Nb2RhAl3 in P6_3/mmc, no. 194 | HSE06 | elastic constant C44 108.2 GPa | Poisson's ratio (Hill average) 0.262 | longitudinal speed of sound in a polycrystal 6.826 km/s | transverse speed of sound in a polycrystal 3.876 km/s | elastic Debye temperature 517.0 K
Sc3Ir2NiSn3 in P-62m, no. 189 | PET-OMat-S (machine-learned potential) | elastic constant C44 77.52 GPa | Poisson's ratio (Hill average) 0.273
Ir2CoNi in I4/mmm | MACE-MPA-0 (machine-learned potential) | elastic constant C44 193.0 GPa | Poisson's ratio (Hill average) 0.281
Ti2GeN in R-3m, no. 166 | PET-OMat-S (machine-learned potential) | elastic constant C44 27.55 GPa | Poisson's ratio (Hill average) 0.375 | longitudinal speed of sound in a polycrystal 5.920 km/s | transverse speed of sound in a polycrystal 2.645 km/s | elastic Debye temperature 376.4 K
Mg3ZnIn4As4Se4 in R3m, no. 160 | PET-OMat-S (machine-learned potential) | elastic constant C44 18.14 GPa | highest zone-centre vibration of the computed cell 279.6 cm⁻¹ | energy of mixing from ZnInAsSe and MgInAsSe in the R3m structure 1.547 meV/atom | Poisson's ratio (Hill average) 0.301 | longitudinal speed of sound in a polycrystal 4.093 km/s | transverse speed of sound in a polycrystal 2.184 km/s
MnIrSn in F-43m | r2SCAN | elastic constant C44 32.43 GPa | largest spin moment on one atom 4.071 μB | Poisson's ratio (Hill average) 0.383 | longitudinal speed of sound in a polycrystal 4.075 km/s | transverse speed of sound in a polycrystal 1.777 km/s | elastic Debye temperature 222.3 K
WCu4Al3 in P4/mmm, no. 123 | EAM (force field) (remark: doubtful: it relaxed to a cell whose proportions differ from the given one's by over 8%) | elastic constant C44 57.17 GPa | Poisson's ratio (Hill average) 0.367 | longitudinal speed of sound in a polycrystal 4.495 km/s | transverse speed of sound in a polycrystal 2.059 km/s | elastic Debye temperature 284.4 K
MgGa2SnAs4 in I-42m, no. 121 | HSE06 | elastic constant C44 43.73 GPa | Poisson's ratio (Hill average) 0.269 | longitudinal speed of sound in a polycrystal 4.737 km/s | transverse speed of sound in a polycrystal 2.663 km/s | elastic Debye temperature 301.2 K
Mg4IrPtIn2 in P-6m2, no. 187 | PET-OMAD-S (machine-learned potential) | elastic constant C44 27.24 GPa | Poisson's ratio (Hill average) 0.344 | longitudinal speed of sound in a polycrystal 4.095 km/s | transverse speed of sound in a polycrystal 1.999 km/s | elastic Debye temperature 249.9 K
MgAg2I4 in I-42m, no. 121 | PET-MAD-S 1.6 (machine-learned potential) | elastic constant C44 8.81 GPa | highest zone-centre vibration of the computed cell 256.0 cm⁻¹ | Poisson's ratio (Hill average) 0.324 | longitudinal speed of sound in a polycrystal 2.079 km/s | transverse speed of sound in a polycrystal 1.060 km/s | elastic Debye temperature 105.2 K
Ba3Sr3Sn2O2 in R-3m, no. 166 | r2SCAN | elastic constant C44 32.15 GPa | Poisson's ratio (Hill average) 0.200 | longitudinal speed of sound in a polycrystal 4.114 km/s | transverse speed of sound in a polycrystal 2.519 km/s | elastic Debye temperature 266.5 K
Sc4Pd2CuIn in R-3m | MACE-MPA-0 (machine-learned potential) | elastic constant C44 24.24 GPa | Poisson's ratio (Hill average) 0.321 | longitudinal speed of sound in a polycrystal 4.381 km/s | transverse speed of sound in a polycrystal 2.248 km/s | elastic Debye temperature 280.2 K
Mg2FeGa3 in P63/mmc | r2SCAN (remark: doubtful) | elastic constant C44 39.86 GPa | Poisson's ratio (Hill average) 0.305 | longitudinal speed of sound in a polycrystal 4.753 km/s | transverse speed of sound in a polycrystal 2.515 km/s | elastic Debye temperature 329.8 K
Cu5Ag4 in I4/mmm, no. 139 | EAM (force field) | elastic constant C44 50.62 GPa | highest zone-centre vibration of the computed cell 195.6 cm⁻¹ | Poisson's ratio (Hill average) 0.376 | longitudinal speed of sound in a polycrystal 4.069 km/s | transverse speed of sound in a polycrystal 1.817 km/s | elastic Debye temperature 249.4 K
AgCu5 in P4/mmm | SevenNet-0 (machine-learned potential) | elastic constant C44 51.76 GPa | Poisson's ratio (Hill average) 0.377 | longitudinal speed of sound in a polycrystal 4.363 km/s | transverse speed of sound in a polycrystal 1.938 km/s | elastic Debye temperature 277.8 K
Hg5SeTe4 in I-4, no. 82 | PET-OMAD-S (machine-learned potential) | elastic constant C44 18.37 GPa | Poisson's ratio (Hill average) 0.371 | longitudinal speed of sound in a polycrystal 2.682 km/s | transverse speed of sound in a polycrystal 1.214 km/s | elastic Debye temperature 126.5 K
Li2TeF6 in P-31m, no. 162 | PET-MAD-S 1.6 (machine-learned potential) | elastic constant C44 48.35 GPa | Poisson's ratio (Hill average) 0.251 | longitudinal speed of sound in a polycrystal 5.040 km/s | transverse speed of sound in a polycrystal 2.905 km/s | elastic Debye temperature 426.7 K
Y6NiSi2 in P-62m | MACE-MPA-0 (machine-learned potential) | elastic constant C44 29.21 GPa | Poisson's ratio (Hill average) 0.334 | longitudinal speed of sound in a polycrystal 4.307 km/s | transverse speed of sound in a polycrystal 2.150 km/s | elastic Debye temperature 247.4 K
Sc5GaTe4 in I4/m | MACE-MPA-0 (machine-learned potential) | elastic constant C44 28.74 GPa | Poisson's ratio (Hill average) 0.238 | longitudinal speed of sound in a polycrystal 4.538 km/s | transverse speed of sound in a polycrystal 2.661 km/s | elastic Debye temperature 301.5 K
Y3CuAl3Ge2 in P-62m, no. 189 | PET-OMAD-S (machine-learned potential) | elastic constant C44 71.45 GPa | Poisson's ratio (Hill average) 0.268 | longitudinal speed of sound in a polycrystal 5.159 km/s | transverse speed of sound in a polycrystal 2.903 km/s | elastic Debye temperature 359.7 K
BaSrIn in F-43m | PBEsol | elastic constant C44 7.39 GPa | Poisson's ratio (Hill average) 0.291 | longitudinal speed of sound in a polycrystal 2.771 km/s | transverse speed of sound in a polycrystal 1.505 km/s | elastic Debye temperature 140.5 K
KSrBi in P4/nmm, no. 129 | r2SCAN | elastic constant C44 3.52 GPa | Poisson's ratio (Hill average) 0.315 | longitudinal speed of sound in a polycrystal 2.420 km/s | transverse speed of sound in a polycrystal 1.257 km/s | elastic Debye temperature 116.8 K
Fe2HfF8 in I-42m, no. 121 | PBEsol | elastic constant C44 20.09 GPa | largest spin moment on one atom 3.488 μB | Poisson's ratio (Hill average) 0.379 | longitudinal speed of sound in a polycrystal 5.313 km/s | transverse speed of sound in a polycrystal 2.346 km/s | elastic Debye temperature 348.0 K
Sc2O3 in R-3c, no. 167 | r2SCAN | elastic constant C44 93.12 GPa | Poisson's ratio (Hill average) 0.296 | longitudinal speed of sound in a polycrystal 8.885 km/s | transverse speed of sound in a polycrystal 4.783 km/s | elastic Debye temperature 698.6 K; vs lab value: Sc2O3 (Ia-3): Poisson's ratio 0.288 (polycrystal, 99.8% dense, ultrasonic pulse-echo), longitudinal speed of sound 8.8 km/s (at room temperature, by ultrasonic pulse-echo, on a polycrystal), transverse speed of sound 4.801 km/s (polycrystal, 99.8% dense, ultrasonic pulse-echo)
Rb2PdH4 in I4/mmm, no. 139 | AM05 | elastic constant C44 5.60 GPa | Poisson's ratio (Hill average) 0.285 | longitudinal speed of sound in a polycrystal 2.608 km/s | transverse speed of sound in a polycrystal 1.429 km/s | elastic Debye temperature 170.4 K
Hf2CuGa2 in P4/mbm | PBEsol | elastic constant C44 115.3 GPa | Poisson's ratio (Hill average) 0.275 | longitudinal speed of sound in a polycrystal 4.588 km/s | transverse speed of sound in a polycrystal 2.558 km/s | elastic Debye temperature 331.6 K
Y3Ir2In4 in P-6, no. 174 | SevenNet-0 (machine-learned potential) | elastic constant C44 21.89 GPa | Poisson's ratio (Hill average) 0.414
PdPt3Se8 in R-3 | r2SCAN (remark: doubtful: differences from other cells or methods may come from unequal k-meshes, smearings or other settings) | elastic constant C44 32.81 GPa
RbAuS2 in P4/mbm | PET-OMat-S (machine-learned potential) | elastic constant C44 6.31 GPa | Poisson's ratio (Hill average) 0.307 | longitudinal speed of sound in a polycrystal 2.708 km/s | transverse speed of sound in a polycrystal 1.429 km/s | elastic Debye temperature 156.7 K
Hf4MnRh3 in P4/mmm, no. 123 | MACE-MPA-0 (machine-learned potential) | elastic constant C44 59.62 GPa | Poisson's ratio (Hill average) 0.354 | longitudinal speed of sound in a polycrystal 4.185 km/s | transverse speed of sound in a polycrystal 1.988 km/s | elastic Debye temperature 258.8 K
VNiGa in P-6m2 | MACE-MPA-0 (machine-learned potential) | elastic constant C44 43.95 GPa | Poisson's ratio (Hill average) 0.330 | longitudinal speed of sound in a polycrystal 5.407 km/s | transverse speed of sound in a polycrystal 2.726 km/s | elastic Debye temperature 390.0 K
D019 WIr3 | PET-OMat-S (machine-learned potential) | elastic constant C44 170.0 GPa | Poisson's ratio (Hill average) 0.258 | longitudinal speed of sound in a polycrystal 5.291 km/s | transverse speed of sound in a polycrystal 3.022 km/s | elastic Debye temperature 408.1 K